Computed values

Formula & Space group & Case & Theory & Result & lab value \\
\hline
orthorhombic Ga₂PCl & Pmn2₁, No. 31 & - & rev-vdW-DF2 & ρ 3.742 g/cm^3; average nearest-neighbor distance 2.422 Å; lattice parameter a 3.589 Å; lattice parameter b 10.12 Å; unit-cell parameter c 5.034 Å; mean bond length between the P site and its 3 nearest neighbours 2.381 Å & - \\
trigonal Ca₂Cl₃Br & P3m1, No. 156 & - & PBE+D3(BJ) & ρ 2.579 g/cm^3; average nearest-neighbor distance 2.768 Å; lattice parameter a 4.112 Å; unit-cell parameter c 11.71 Å; mean bond length between the Ca site and its 6 nearest neighbours 2.780 Å & - \\
BiI & F-43m & - & PBE+D3(BJ) & ρ 5.428 g/cm^3; average nearest-neighbor distance 3.220 Å; lattice parameter a 7.435 Å; minimum Bi–neighbor distance d_min 3.220 Å & - \\
Sn3CdO4 & P3m1 & - & rev-vdW-DF2 & ρ 5.979 g/cm^3; average nearest-neighbor distance 2.195 Å; lattice parameter a 3.825 Å; unit-cell parameter c 23.35 Å; mean bond length between the Cd site and its 2 nearest neighbours 2.209 Å & - \\
cubic SnTe & - & - & PBEsol & ρ 6.621 g/cm^3; average nearest-neighbor distance 3.138 Å; lattice parameter a 6.275 Å; mean bond length between the Te site and its 6 nearest neighbours 3.138 Å & density 6.445 g/cm³ (cubic, 298 K), a = 6.313 Å (300 K) \\
Ca4AsI5 & I4/mmm & - & PBE+D3(BJ) & ρ 3.699 g/cm^3; average nearest-neighbor distance 2.997 Å; lattice parameter a 6.132 Å; unit-cell parameter c 20.77 Å; average first-shell bond length around the Ca site 3.059 Å & - \\
cubic AuLa & Pm-3m, No. 221 & - & PBEsol & ρ 10.90 g/cm^3; average nearest-neighbor distance 3.215 Å; lattice parameter a 3.713 Å; mean bond length between the Au site and its 8 nearest neighbours 3.215 Å & - \\
tetragonal RuSnPb₂O₆ & P4/mmm, No. 123 & - & PBEsol & ρ 9.447 g/cm^3; average nearest-neighbor distance 2.150 Å; lattice parameter a 3.967 Å; unit-cell parameter c 8.154 Å; mean bond length between the Ru site and its 6 nearest neighbours 1.988 Å & - \\
monoclinic ZrHfGe₂S₈ & P2, No. 3 & - & PBE & ρ 3.545 g/cm^3; average nearest-neighbor distance 2.334 Å; lattice parameter a 6.333 Å; lattice parameter b 7.864 Å; unit-cell parameter c 6.546 Å; conventional unit cell angle β 105.3 ° & - \\
Sn2PbSi & P-4m2 & - & PBEsol & ρ 6.162 g/cm^3; average nearest-neighbor distance 2.697 Å; lattice parameter a 4.453 Å; unit-cell parameter c 6.425 Å; mean bond length between the Pb site and its 4 nearest neighbours 2.852 Å & - \\
tetragonal HfZrSr₂O₆ & P4/mbm, No. 127 & - & PBEsol & ρ 6.610 g/cm^3; average nearest-neighbor distance 2.175 Å; lattice parameter a 5.725 Å; unit-cell parameter c 8.292 Å & - \\
monteponite (CdO) & - & - & PBEsol & ρ 8.200 g/cm^3; average nearest-neighbor distance 2.351 Å; lattice parameter a 4.703 Å; mean bond length between the Cd site and its 6 nearest neighbours 2.351 Å & density 8150 kg/m³ (cubic, 298 K), a = 4.695 Å (298 K) \\
GaAlSb2 & R3m & - & PBE & ρ 4.684 g/cm^3; average nearest-neighbor distance 2.695 Å; lattice parameter a 4.403 Å; unit-cell parameter c 21.56 Å; mean bond length between the Sb site and its 4 nearest neighbours 2.696 Å & - \\
tetragonal ZrTaN & P4/nmm, No. 129 & - & PBEsol & ρ 10.95 g/cm^3; average nearest-neighbor distance 2.203 Å; lattice parameter a 3.079 Å; unit-cell parameter c 9.158 Å; average first-shell bond length around the Zr site 2.245 Å & - \\
rhombohedral InSbTe₃ & R3m, No. 160 & - & PBE+D3(BJ) & ρ 6.680 g/cm^3; average nearest-neighbor distance 2.985 Å; lattice parameter a 4.276 Å; unit-cell parameter c 29.16 Å; mean bond length between the In site and its 6 nearest neighbours 3.010 Å & - \\
rhombohedral ZnPbSSe & R3m, No. 160 & - & PBE & ρ 5.993 g/cm^3; average nearest-neighbor distance 2.504 Å; lattice parameter a 4.076 Å; unit-cell parameter c 22.17 Å; mean bond length between the Zn site and its 4 nearest neighbours 2.477 Å & - \\
TaAs & P-6m2 & - & PBEsol & ρ 12.45 g/cm^3; average nearest-neighbor distance 2.606 Å; lattice parameter a 3.375 Å; unit-cell parameter c 3.459 Å; mean bond length between the As site and its 6 nearest neighbours 2.606 Å & - \\
trigonal HgNi₂Se₃ & P-3m1, No. 164 & - & PBE & ρ 7.786 g/cm^3; average nearest-neighbor distance 2.418 Å; lattice parameter a 7.104 Å; unit-cell parameter c 5.415 Å; average first-shell bond length around the Ni site 2.367 Å & - \\
B2 AlIr & - & - & LDA & ρ 13.88 g/cm^3; average nearest-neighbor distance 2.573 Å; lattice parameter a 2.971 Å; mean bond length between the Ir site and its 8 nearest neighbours 2.573 Å & density 13.709 g/cm³ (X-ray), a = 2.987 Å \\
cassiterite (SnO₂) & - & - & PBE & ρ 6.611 g/cm^3; average nearest-neighbor distance 2.092 Å; lattice parameter a 4.832 Å; unit-cell parameter c 3.243 Å; mean bond length between the Sn site and its 6 nearest neighbours 2.093 Å & density 6950 kg/m³ (tetragonal, 293 K), a = 4.74, c = 3.19 Å (rutile) \\
monoclinic AlIn₄As₃Sb₂ & Cm, No. 8 & - & PBEsol & ρ 5.392 g/cm^3; average nearest-neighbor distance 2.608 Å; lattice parameter a 22.75 Å; lattice parameter b 4.364 Å; unit-cell parameter c 6.148 Å; conventional unit cell angle β 105.6 ° & - \\
tetragonal ZnCu₂SiSe₄ & I-42m, No. 121 & - & LDA & ρ 5.528 g/cm^3; average nearest-neighbor distance 2.331 Å; lattice parameter a 5.442 Å; unit-cell parameter c 10.88 Å; mean bond length between the Se site and its 4 nearest neighbours 2.357 Å & ZnCu2SiSe4 (orthorhombic, Pmn21): density 5.25 g/cm³ (calculated from lattice parameters) \\
Cs2YAgCl6 & Fm-3m & -1% biaxial strain in the (001) plane & PBEsol & ρ 3.840 g/cm^3; average nearest-neighbor distance 2.823 Å; shortest bond length from Cl to its first coordination sphere 2.595 Å; first-shell Cl bond distance (max.) 2.729 Å; perpendicular strain ε_⊥ along the (001) normal 1.015 % & - \\
trigonal Mo₄Se₅Te₃ & P3m1, No. 156 & - & PBE+D3(BJ) & ρ 7.539 g/cm^3; average nearest-neighbor distance 2.580 Å; lattice parameter a 3.358 Å; unit-cell parameter c 26.19 Å; mean bond length between the Mo site and its 6 nearest neighbours 2.601 Å & - \\